PBEsol gives YPdBi (F-43m) (on the lattice of YNiBi) a mean distance to the closest neighbouring atom of 2.767 Å and an average Pd-site bond length (8 nearest neighbors) of 2.767 Å.
MACE-MPA-0 (machine-learned potential) predicts that MoRhAl2 (P4/mmm) has a formation enthalpy of -0.51 eV per atom.
r2SCAN predicts that V₂CN (P-6m2) has an atomic volume of 10.2 Å³ per atom.
LDA gives B2 ScMg (Pm-3m) an atomic volume of 21.7 Å³ per atom.
r2SCAN gives SrLi (Pm-3m) an EPC constant λ of 0.336 and an electron mean free path at 300 K of 13.71 nm.
SevenNet-0 (machine-learned potential) predicts that LaNbSe₄ (C2/c) has a Hill shear modulus of 13.38 GPa, a Hill-averaged Young's modulus of 36.65 GPa, a Hill-averaged Poisson ratio of 0.370, a polycrystalline P-wave velocity of 3.420 km s⁻¹, a vt (polycrystal) of 1.554 km s⁻¹ and a Debye characteristic temperature from elastic data of 173.1 K.
SCAN gives zinc-blende GaP (F-43m) ((001)-plane biaxial strain: +2.4%) an effective mass of electrons of 0.31 mₑ. As measured, GaP (F-43m) has an electron mass of 0.25 m_e (n-type, cyclotron mass, B along [100], pulsed-field cyclotron resonance).
GW (G0W0@LDA) gives AlSb (F-43m) (+4.5% biaxial strain in the (001) plane) a theoretical minimum direct energy gap of 1.371 eV. In experiments on unstrained AlSb (F-43m), the smallest direct gap is 2.39 eV (extrapolated to 0 K).
LDA gives AgNi₂Sn (Fm-3m) an atomic volume of 13.6 Å³ per atom.
GW (G0W0@PBEsol) predicts that LiF (Fm-3m) (uniaxially strained by +3% along [001]) has a theoretical VBM–CBM gap of 13.33 eV. In experiments on unstrained LiF (Fm-3m), the band gap is 13.7 eV (single crystal, direct).
PBEsol gives Na₂PdH₂ (I4/mmm) an electronic density of states near the Fermi level (within about 0.2 eV) of 0.086 states/eV per atom, a Drude plasma energy ħω_p averaged over directions of 2.507 eV, an intraband plasma energy for polarisation parallel to the basal plane of 3.023 eV, a Drude plasma frequency for light polarized along c of 0.755 eV, a mean ρ0 × λ over crystal directions of 51.34 10⁻¹⁶ Ω m² and a ρλ figure of merit for basal-plane transport of 35.30 10⁻¹⁶ Ω m².
PBEsol gives CuAu-ordered InGaP₂ (P-4m2) an elastic stiffness constant C13 of 57.23 GPa, an elastic stiffness constant C33 of 113.5 GPa, an elastic stiffness constant C44 of 52.36 GPa, a Hill-averaged Poisson ratio of 0.272, a Vickers hardness (empirical model) of 6.099 GPa and a polycrystalline P-wave velocity of 5.338 km s⁻¹.
PBEsol gives c-BAs ((001)-plane biaxial strain: -1.5%) (remark: without LO-TO splitting) a highest phonon wavenumber at q = 0 (without LO–TO splitting) of 710 cm-1. Measurements on unstrained BAs (zinc blende, F-43m) find a highest zone-centre phonon of 698 cm⁻¹ (single crystal, 294 K, Raman spectroscopy).
PET-OMat-S (machine-learned potential) predicts that HfSi₂ (Fddd) has an atomic volume of 16.3 Å³ per atom. Experimentally, HfSi2 (Cmcm) has a volume of 16.23 Å³/atom (diffraction).
r2SCAN predicts that NiAs-type ScTe (P6₃/mmc) (uniaxially strained by +2.4% along [0001]) has an atomic volume of 25.8 Å³ per atom.
LDA gives fcc Al (at 12 gigapascals) a theoretical VBM–CBM gap of 0.00 eV. In the lab, Al (Fm-3m) at ambient pressure shows a band gap of 0 eV (a metal, no gap).
PBEsol gives chernovite (YAsO₄) (remark: without LO-TO splitting) a highest phonon wavenumber at q = 0 (without LO–TO splitting) of 862 cm-1. In experiments on YAsO4 (I41/amd), the highest zone-centre phonon is 896 cm⁻¹ (Raman).
PBEsol gives LiNO₃ (R-3c) a bulk modulus B0 of 44 GPa. Experimentally, it has a bulk modulus of 40 GPa.
r2SCAN predicts that niccolite (NiAs) (at 2 gigapascals) has an electronic density of states near the Fermi level (within about 0.2 eV) of 0.466 states/eV per atom and a Fermi velocity averaged over the Fermi surface of 6.600 10⁵ m/s.
PET-MAD-S 1.6 (machine-learned potential) predicts that rock-salt SnAs (at 3 gigapascals) (remark: without LO-TO splitting) has a highest phonon wavenumber at q = 0 (without LO–TO splitting) of 72 cm-1.
MACE-MPA-0 (machine-learned potential) gives Au (Fm-3m) an atomic volume of 18.1 Å³ per atom. Experimentally, Au (Fm-3m) has a volume of 16.96 Å³/atom (diffraction).
PET-OMat-S (machine-learned potential) gives Y₂ScInN₄ (R-3m) a formation enthalpy of -1.30 eV per atom.
GW (G0W0@PBE) gives cubic ZnS a theoretical minimum direct energy gap of 3.386 eV. In experiments on it, the band gap is 3.7 eV (295 K, optical transmission).
PBEsol predicts that CdAs₂ (I4₁22) ((001)-plane biaxial strain: -1.6%) has an energy relative to the unstrained structure of 2.663 meV/atom and a mean in-plane stress σ∥ (positive = tensile) of -0.976 GPa.
PBEsol on HSE06 bands + SOC gives wurtzite BP (P6₃mc) (remark: doubtful) a basal-plane hole mobility at 300 K of 2109 cm²/Vs, a c-axis hole mobility at 300 K of 1661 cm²/Vs, a μh (strain-plane average, 300 K) of 1885 cm²/Vs and a p-type carrier mobility at 300 K, perpendicular to the plane of applied strain of 2109 cm²/Vs. Experiment gives BP (F-43m) a hole mobility of 500 cm²/(V s) (300 K, drift mobility, purest material). Experiment gives BP (adamantine, F-43m) a hole mobility of 500 cm²/(V s) (300 K, Hall mobility). Experiment gives BP (zincblende, F-43m) a hole mobility of 500 cm²/(V s) (300 K, heavy holes).
PBEsol predicts that Al₃P₂Sb (I-4m2) has a theoretical VBM–CBM gap of 0.90 eV.
HSEsol predicts that matlockite-type BaFCl (P4/nmm) has a theoretical VBM–CBM gap of 6.67 eV.
PET-OMAD-S (machine-learned potential) predicts that cubic Laves phase NaAu₂ has an atomic volume of 19.7 Å³ per atom. When it is measured, the volume is 20.16 Å³/atom (diffraction).
Tersoff (force field) predicts that GeSi₃ (P-4m2) ([110]–[001] shear strain: +1.5%) has an energy relative to the unstrained structure of 1.002 meV/atom and a shear stress σs of 1.043 GPa.
PET-OMAD-S (machine-learned potential) gives B2 CoAl a bulk modulus B0 of 180 GPa. In experiments on CoAl (Pm-3m), the bulk modulus is 162 GPa.
PBEsol gives ZnTe (F-43m) (+1.5% biaxial strain in the (001) plane) a bulk modulus B0 of 49 GPa. In experiments on unstrained ZnTe (zincblende, F-43m), the bulk modulus is 51 GPa.
SCAN predicts that cubic ReO₃ (remark: doubtful) has an electronic density of states near the Fermi level (within about 0.2 eV) of 0.214 states/eV per atom.